PBEsol predicts that a Pd(Ti) center in anatase (TiO2) (with 25% palladium) has a computed widest DOS gap near the Fermi level E_F of 1.105 eV and a computed energy separation between the highest filled and lowest empty states of 1.105 eV. As measured, undoped TiO2 (anatase, I41/amd) has a band gap of 3.2 eV.
BLYP predicts that the (110) surface of V5Cr4Ni (space group P4/mmm) (4.1 Å film) has a computed band gap of 0.00 eV.
rev-vdW-DF2 predicts that a Va(As)^0 center in half-Heusler LiZnAs (48-atom host supercell) (remark: doubtful) has a net magnetic moment of the simulation cell (spin only) of 0.331 μ_B and a largest local magnetic moment (spin contribution) of 0.015 μ_B.
PBEsol+SOC gives Cu5O8 (space group F-43m) a computed band gap of 0.00 eV.